{"formula": "triclinic Cs6Na3Ir3OCl17", "sg": "P1", "xc": "r2SCAN+D3(BJ)", "largest single-site spin moment (m_max) [μB]": 0.495}
{"formula": "monoclinic LiCa2RuO6", "sg": "P21/c", "xc": "HISS", "largest single-site spin moment (m_max) [μB]": 0.730}
{"formula": "monoclinic TiVO4", "sg": "P21/m", "xc": "MS1", "largest single-site spin moment (m_max) [μB]": 0.987}
{"formula": "Ti2V2GaS8", "sg": "Imm2", "case": "(110) surface, 9.7 Å film", "xc": "DFT-HSE06", "largest single-site spin moment (m_max) [μB]": 2.132}
{"formula": "Sr3CoPtO6", "sg": "R-3c", "case": "Fe substituting for Co, 1 in 4", "xc": "SOGGA", "remark": "doubtful: the run may have ended in a false, metastable or unconverged electronic or spin state", "largest single-site spin moment (m_max) [μB]": 3.755}
{"formula": "tetragonal Cs2CuMnI6", "sg": "I4/mmm", "xc": "DFT-HSE06", "largest single-site spin moment (m_max) [μB]": 4.408}
{"formula": "orthorhombic SrCuCo2F8 (010) surface", "sg": "Cmmm", "case": "film thickness 3.6 Å", "xc": "DFT-PBEsol", "largest single-site spin moment (m_max) [μB]": 2.777}
{"formula": "monoclinic nickel pyrophosphate", "sg": "C2/m", "xc": "DFT-r2SCAN", "remark": "not the ground state", "largest single-site spin moment (m_max) [μB]": 1.734}
{"formula": "Ni2Ge3O8", "sg": "C2/m", "case": "(100) surface, 14.1 Å film", "xc": "r2SCAN+rVV10", "largest single-site spin moment (m_max) [μB]": 1.684}
{"formula": "Ca2VO4", "case": "(010)-oriented slab, ~14 Å thick, indexed on the ordered crystal's axes, outermost Ca replaced by Mg", "xc": "DFT-PBEsol", "largest single-site spin moment (m_max) [μB]": 0.840}
{"formula": "cubic elpasolite Rb2NaHoF6", "xc": "DFT-PBEsol", "largest single-site spin moment (m_max) [μB]": 3.856}
{"formula": "monoclinic Na2UO3 (010) surface", "sg": "C2/m", "case": "film thickness 5.1 Å", "xc": "DFT-r2SCAN", "largest single-site spin moment (m_max) [μB]": 1.191}
{"formula": "trigonal TlCrOsO6 (11-20) surface", "sg": "P312", "case": "film thickness 5.1 Å", "xc": "PBEsol+SOC", "largest single-site spin moment (m_max) [μB]": 1.004, "largest absolute orbital contribution to an atom's magnetic moment [μB]": 0.014}
{"formula": "CrI3", "sg": "R-3", "observed": "ordered moment 3 μB (for Cr, 4 K, neutron powder diffraction)", "xc": "HISS", "largest single-site spin moment (m_max) [μB]": 3.377}
{"formula": "KMnCl3", "sg": "P4/mbm", "case": "(101) surface, 8.1 Å film", "xc": "DFT-PBEsol", "remark": "not the ground state", "largest single-site spin moment (m_max) [μB]": 4.339}
{"formula": "rhombohedral CrGaB2O6", "sg": "R-3", "xc": "AM05", "largest single-site spin moment (m_max) [μB]": 2.815}